Computed values

MgGeO2 (Cm); rev-vdW-DF2; Mg-site bond length averaged over the 4 nearest neighbours 2.097 Å
ordered Si$_{0.5}$Ge$_{0.5}$ (No. 51); optB88-vdW (remark: doubtful: it includes the strain energy of another functional's geometry); energy relative to the I212121 ordering 1.462 meV/atom
Sc$_{2}$TaNbO$_{8}$ (No. 3), +2.4% uniaxial strain along [100]; DFT-LDA; volume 11 Å^3/atom
chalcopyrite CdSiAs2 (I-42d), +3% biaxial strain in the (001) plane; PET-OMat-S+D3(BJ) (machine-learned potential); lowest optical phonon frequency at Γ (imaginary shown as negative) 39.64 1/cm
ordered InTe$_{0.5}$Se$_{0.5}$ (No. 186); rSCAN; directional harmonic mean hole mass ⟨1/m$_{h}$*⟩⁻¹ 0.175 mₑ
wurtzite BP; GW (G0W0@LDA); calculated minimum direct band gap 3.625 eV; vs lab value: BP (F-43m): smallest direct gap = 4.25 eV (film, photo- and electroreflectance)
HfGeZr$_{2}$O$_{8}$ (No. 121); GGA-PBEsol; mass density 7.198 g cm⁻³; mean nearest-neighbour (NN) spacing 1.947 Å; lattice parameter a 4.989 Å; unit cell dimension c 10.41 Å; Ge-site bond length averaged over the 4 nearest neighbours 1.796 Å
In$_{2}$Ga$_{2}$AsSb$_{3}$ (No. 160); GGA-PBEsol; mass density 5.605 g cm⁻³; mean nearest-neighbour (NN) spacing 2.634 Å; lattice parameter a 4.390 Å; unit cell dimension c 43.10 Å; As-site bond length averaged over the 4 nearest neighbours 2.616 Å
CeGa$_{3}$B$_{3}$ (No. 160); r²SCAN; D(E) averaged from about 0.2 eV below to about 0.2 eV above E$_{F}$ 0.707 states/eV per atom; spin polarization near the Fermi level 78.73 %; max. atomic spin moment m$_{s}$ 1.208 μB
spinel CdGa2O4 (Fd-3m); GGA-PBE; volume 12 Å^3/atom
ordered InP$_{0.25}$As$_{0.75}$ (No. 215), -0.8% uniaxial strain along [111]; MS2; strain-induced change in total energy 0.552 meV/atom; applied uniaxial stress (σ > 0 for tension) -0.769 GPa
ZnSiN$_{2}$ (No. 160), +1.5% biaxial strain in the (0001) plane; GGA-PBE; calculated minimum direct band gap 0.451 eV
GaP (No. 166), +2% biaxial strain in the (11-20) plane; GGA-PBEsol; unit cell dimension c 19.45 Å; mass density 4.016 g cm⁻³; mean nearest-neighbour (NN) spacing 2.306 Å; min. P–1NN distance 2.228 Å; distance from P to its farthest first-shell neighbor 2.406 Å; strain component in the direction normal to (11-20) -0.890 %; vs lab value: unstrained GaP (F-43m): density = 4.1297 g/cm³ (single crystal, 300 K)
BaSrRu2O6 (P4/mmm), -4.5% biaxial strain in the (001) plane; DFT-LDA (remark: doubtful); net magnetic moment μ 0.0 Bohr magnetons per atom
PdNi$_{3}$Ge$_{4}$ (No. 6), -2.25% uniaxial strain along [001]; SevenNet-0 (machine-learned potential); strain-induced change in total energy 1.303 meV/atom; applied uniaxial stress (σ > 0 for tension) -1.288 GPa
Sr$_{2}$ZrHfO$_{6}$ (No. 38), at 2 GPa; GGA-PBE; lattice parameter a 8.275 Å; unit-cell edge length b 5.849 Å; unit cell dimension c 5.872 Å; mass density 6.321 g cm⁻³; mean nearest-neighbour (NN) spacing 2.184 Å; min. O–1NN distance 2.043 Å
In$_{4}$SbAs$_{2}$P (No. 111), -1% biaxial strain in the (110) plane; SevenNet-0 (machine-learned potential); strain-induced change in total energy 1.154 meV/atom; average in-plane normal stress (+ tensile, − compressive) -0.607 GPa
cubic perovskite PbSnO$_{3}$; GGA-PBEsol; bulk modulus K 163 GPa
YPt$_{2}$Sn$_{2}$ (No. 139); GGA-PBE; mass density 10.41 g cm⁻³; mean nearest-neighbour (NN) spacing 2.814 Å; lattice parameter a 4.688 Å; unit cell dimension c 10.40 Å; Sn-site bond length averaged over the 5 nearest neighbours 2.666 Å
spinel CuCo$_{2}$S$_{4}$, -0.8% biaxial strain in the (001) plane; PET-OMat-S (machine-learned potential); volume 15 Å^3/atom; vs lab value: unstrained CuCo2S4 (Fd-3m): volume = 15.14 Å³/atom (diffraction)
HfTi3Si8 (C222); PET-MAD-S 1.6 (machine-learned potential); Hill-averaged shear modulus G$_{H}$ 104.8 GPa; Hill-averaged Young's modulus 247.5 GPa
CdBr$_{2}$, two-dimensional crystal; GGA-PBEsol; EA 3.8 eV
KCuTiN2 (P-4m2), +1% biaxial strain in the (001) plane, other dimensions held; GW (G0W0@LDA); calculated VBM–CBM gap 1.5 eV
YPd$_{3}$Ge (No. 99), +1% biaxial strain in the (001) plane; GGA-PBE; D(E) averaged from about 0.2 eV below to about 0.2 eV above E$_{F}$ 0.568 states/eV per atom; strain-induced change in total energy 1.326 meV/atom; average in-plane normal stress (+ tensile, − compressive) 1.082 GPa